DFT results

Within PBEsol, scandium oxide (R-3c, No. 167) is found to have a volume of 11.5 Å3/atom. Experimentally, Sc2O3 (Ia-3) has a volume of 11.92 Å³/atom (diffraction).
Within SevenNet-l3i5 (machine-learned potential), WSiC2 (P3m1, No. 156) (biaxially strained by -1.2% in the (0001) plane) is found to have a volume of 11.3 Å3/atom.
Mg3Zn5Te8 (Pmm2, No. 25) (Pmm2 chemical order, 25% hetero-pairs) was studied in r2SCAN, where its heat of formation equals -0.74 eV per atom.
Hg2Zn4Se3Te3 (P3m1, No. 156) (shear strain of +6.75% between the [11-20] and [0001] directions) was studied in Stillinger-Weber (force field) (remark: without LO-TO splitting), where its highest optical phonon frequency at Γ equals 313 cm⁻¹.